tetragonal AgZn₅ [P4/mmm, No. 123] was studied in PET-OMAD-S (machine-learned potential), where its C44 equals 13.95 GPa, its νH equals 0.421, its longitudinal wave velocity of the polycrystalline aggregate equals 3.845 km/s, its S-wave velocity of the polycrystalline material equals 1.422 km/s and its θD^el equals 197.4 K.

tetragonal BaPt₂P [I4₁/amd, No. 141] was studied in PET-OMat-S (machine-learned potential), where its C44 equals 1.54 GPa, its νH equals 0.430, its longitudinal wave velocity of the polycrystalline aggregate equals 3.353 km/s, its S-wave velocity of the polycrystalline material equals 1.173 km/s and its θD^el equals 132.4 K.

tetragonal AlW₄Mo₅ [P4/mmm, No. 123] was studied in PET-OMAD-S (machine-learned potential), where its C44 equals 94.15 GPa, its νH equals 0.330, its longitudinal wave velocity of the polycrystalline aggregate equals 5.301 km/s, its S-wave velocity of the polycrystalline material equals 2.672 km/s and its θD^el equals 358.6 K.

Within r2SCAN meta-GGA, rhombohedral Cd₃HgS₂Te₂ [R3m, No. 160] (remark: doubtful: differences from other cells or methods may come from unequal k-meshes, smearings or other settings) is found to have a C44 of 12.15 GPa.

Within DFT (PBEsol), trigonal Ga₄Al₂As₃Bi₃ [P3m1, No. 156] (lattice fixed to that of Ga₄Al₂As₃Sb₃) is found to have a C44 of 23.68 GPa, a νH of 0.322, a longitudinal wave velocity of the polycrystalline aggregate of 3.962 km/s, a S-wave velocity of the polycrystalline material of 2.032 km/s and a θD^el of 229.3 K.

Zr2CuAs2 [P63/mmc] was studied in PET-OMat-S (machine-learned potential), where its C44 equals 71.88 GPa, its νH equals 0.313, its longitudinal wave velocity of the polycrystalline aggregate equals 5.106 km/s, its S-wave velocity of the polycrystalline material equals 2.663 km/s and its θD^el equals 337.1 K.

Within PET-OMat-S (machine-learned potential), tetragonal SrPtSi₃ [I4mm, No. 107] is found to have a C44 of 57.60 GPa, a νH of 0.282, a longitudinal wave velocity of the polycrystalline aggregate of 4.995 km/s, a S-wave velocity of the polycrystalline material of 2.752 km/s and a θD^el of 343.2 K. Experimentally, it has a Debye temperature of 343 K (polycrystal, calorimetric, low-temperature heat capacity).

Within PET-OMAD-S (machine-learned potential), rhombohedral Rb₃K₂AgSb₂ [R3̄m, No. 166] is found to have a C44 of 3.92 GPa, a νH of 0.286, a longitudinal wave velocity of the polycrystalline aggregate of 2.570 km/s, a S-wave velocity of the polycrystalline material of 1.407 km/s and a θD^el of 138.8 K.

CsCuSe [P63/mmc] (on the lattice of TlCuSe) was studied in PET-OMAD-S (machine-learned potential), where its C44 equals 38.92 GPa, its νH equals 0.285, its longitudinal wave velocity of the polycrystalline aggregate equals 4.416 km/s, its S-wave velocity of the polycrystalline material equals 2.421 km/s and its θD^el equals 283.4 K.

Within PET-OMAD-S (machine-learned potential), rhombohedral InGa₃Sb₂As₂ [R3m, No. 160] (at a pressure of 8 GPa) is found to have a C44 of 21.04 GPa, a νH of 0.366, a longitudinal wave velocity of the polycrystalline aggregate of 4.466 km/s, a S-wave velocity of the polycrystalline material of 2.052 km/s and a θD^el of 238.6 K.

hexagonal BaHTeI [P6₃mc, No. 186] was studied in DFT-LDA (remark: doubtful: it relaxed to a cell whose proportions differ from the given one's by over 8%), where its C44 equals 11.29 GPa.

tetragonal ScPd₆Te [P4/mmm, No. 123] was studied in PET-OMat-S (machine-learned potential), where its C44 equals 47.56 GPa, its νH equals 0.358, its longitudinal wave velocity of the polycrystalline aggregate equals 4.320 km/s, its S-wave velocity of the polycrystalline material equals 2.029 km/s and its θD^el equals 266.8 K.

Within PET-OMat-S (machine-learned potential), Ba2Ni2Pd2Sb3 [I-4m2] (on the lattice of Ba2Pt2Pd2Sb3) is found to have a C44 of 24.34 GPa, a νH of 0.305, a longitudinal wave velocity of the polycrystalline aggregate of 3.383 km/s, a S-wave velocity of the polycrystalline material of 1.792 km/s and a θD^el of 200.9 K.

tetragonal Li₄Cu₃ [I4/mmm, No. 139] was studied in PET-OMat-S (machine-learned potential), where its C44 equals 17.61 GPa, its νH equals 0.306, its longitudinal wave velocity of the polycrystalline aggregate equals 3.910 km/s, its S-wave velocity of the polycrystalline material equals 2.065 km/s and its θD^el equals 285.0 K.

Within PET-OMat-S (machine-learned potential), rhombohedral In₇NAs₆ [R3m, No. 160] is found to have a C44 of 22.48 GPa, a νH of 0.299, a Vickers hardness HV from an empirical formula of 3.641 GPa, a longitudinal wave velocity of the polycrystalline aggregate of 3.931 km/s, a S-wave velocity of the polycrystalline material of 2.105 km/s and a θD^el of 231.6 K.

rhombohedral FeNi₆ [R3̄m, No. 166] was studied in EAM (force field), where its C44 equals 64.82 GPa, its νH equals 0.305, its longitudinal wave velocity of the polycrystalline aggregate equals 5.529 km/s, its S-wave velocity of the polycrystalline material equals 2.928 km/s and its θD^el equals 438.2 K.

AlCoF6 [R-3] was studied in PET-OMat-S (machine-learned potential), where its C44 equals 52.58 GPa, its νH equals 0.084, its longitudinal wave velocity of the polycrystalline aggregate equals 4.999 km/s, its S-wave velocity of the polycrystalline material equals 3.369 km/s and its θD^el equals 479.1 K.

hexagonal HgTe [P6₄22, No. 181] was studied in Stillinger-Weber (force field), where its C44 equals 4.89 GPa, its νH equals 0.440, its longitudinal wave velocity of the polycrystalline aggregate equals 2.662 km/s, its S-wave velocity of the polycrystalline material equals 0.874 km/s and its θD^el equals 93.97 K. Experiment gives HgTe (F-43m) a Poisson's ratio of 0.35 (290 K, Hill average from single-crystal stiffnesses) and a longitudinal speed of sound of 2.76 km/s (298 K). Experiment gives HgTe (sphalerite, F-43m) a Debye temperature of 142 K (0 K).

tetragonal Pt₄Co₄Al [I4/mmm, No. 139] was studied in SevenNet-0 (machine-learned potential), where its C44 equals 72.35 GPa, its νH equals 0.380, its longitudinal wave velocity of the polycrystalline aggregate equals 4.365 km/s, its S-wave velocity of the polycrystalline material equals 1.918 km/s and its θD^el equals 271.3 K.

Within DFT (PBEsol), trigonal Mg₃Hg₃Se₅Te [P3m1, No. 156] is found to have a C44 of 11.91 GPa, a νH of 0.368, a longitudinal wave velocity of the polycrystalline aggregate of 3.339 km/s, a S-wave velocity of the polycrystalline material of 1.525 km/s and a θD^el of 167.5 K.

tetragonal MgHgPb₂As₄ [I4̄, No. 82] was studied in MACE-MPA-0 (machine-learned potential), where its C44 equals 11.59 GPa, its νH equals 0.402, its longitudinal wave velocity of the polycrystalline aggregate equals 2.952 km/s, its S-wave velocity of the polycrystalline material equals 1.197 km/s and its θD^el equals 129.3 K.

Within SevenNet-l3i5 (machine-learned potential), tetragonal Zr₈C₄S [P4̄m2, No. 115] is found to have a C44 of 56.53 GPa, a νH of 0.291, a longitudinal wave velocity of the polycrystalline aggregate of 6.709 km/s, a S-wave velocity of the polycrystalline material of 3.640 km/s and a θD^el of 469.4 K.

Within DFT (PBEsol), tetragonal ordered HgS₀.₄Te₀.₆ [I4̄m2, No. 119] is found to have a C44 of 15.35 GPa, a νH of 0.378, a longitudinal wave velocity of the polycrystalline aggregate of 2.869 km/s, a S-wave velocity of the polycrystalline material of 1.272 km/s and a θD^el of 136.3 K.

Within Stillinger-Weber (force field), trigonal Cd₆S₂SeTe₃ [P3m1, No. 156] is found to have a C44 of 24.47 GPa, a νH of 0.275, a longitudinal wave velocity of the polycrystalline aggregate of 3.838 km/s, a S-wave velocity of the polycrystalline material of 2.137 km/s and a θD^el of 228.8 K.

tetragonal TiZrBi [P4/nmm, No. 129] (lattice fixed to that of ScZrBi) was studied in PET-OMat-S (machine-learned potential), where its C44 equals 25.11 GPa and its νH equals 0.326.

tetragonal MnCo₂Ir₂ZnGa₂ [P4mm, No. 99] was studied in MACE-MPA-0 (machine-learned potential), where its C44 equals 118.9 GPa, its νH equals 0.302, its longitudinal wave velocity of the polycrystalline aggregate equals 5.075 km/s, its S-wave velocity of the polycrystalline material equals 2.703 km/s and its θD^el equals 382.1 K.

Within DFT (PBEsol), trigonal Hg₂Zn₄SeTe₅ [P3m1, No. 156] is found to have a C44 of 17.40 GPa, a νH of 0.323, a longitudinal wave velocity of the polycrystalline aggregate of 3.352 km/s, a S-wave velocity of the polycrystalline material of 1.715 km/s and a θD^el of 185.9 K.

Within MACE-MPA-0 (machine-learned potential), tetragonal Y₄LuSb₅ [I4/m, No. 87] is found to have a C44 of 24.06 GPa, a νH of 0.251, a longitudinal wave velocity of the polycrystalline aggregate of 4.079 km/s, a S-wave velocity of the polycrystalline material of 2.352 km/s and a θD^el of 251.1 K.

Within SevenNet-0 (machine-learned potential), hexagonal PtMn₇ [P6̄m2, No. 187] is found to have a C44 of 74.10 GPa, a νH of 0.391, a longitudinal wave velocity of the polycrystalline aggregate of 6.194 km/s, a S-wave velocity of the polycrystalline material of 2.619 km/s and a θD^el of 388.9 K.

Within PET-OMat-S (machine-learned potential), K2ZnCdAs2 [P-4m2] is found to have a C44 of 9.97 GPa, a νH of 0.268, a longitudinal wave velocity of the polycrystalline aggregate of 3.163 km/s, a S-wave velocity of the polycrystalline material of 1.781 km/s and a θD^el of 196.5 K.

Within MACE-MPA-0 (machine-learned potential), UNi2Si2 [P4/nmm] (remark: not the ground state) is found to have a C44 of 80.03 GPa, a νH of 0.307, a longitudinal wave velocity of the polycrystalline aggregate of 4.917 km/s, a S-wave velocity of the polycrystalline material of 2.595 km/s and a θD^el of 351.1 K.

cubic TaAg₃ [Fm3̄m, No. 225] was studied in PET-OMAD-S (machine-learned potential), where its C44 equals 91.81 GPa and its νH equals 0.410.